First-principles data

[DFT (LDA)] Cu3Au-type MnPt3, pressure: 3 GPa: total magnetic moment per atom = 1.01 μB/atom; vs lab value: MnPt3 (Pm-3m) at ambient pressure: saturation moment per atom 1.01 μB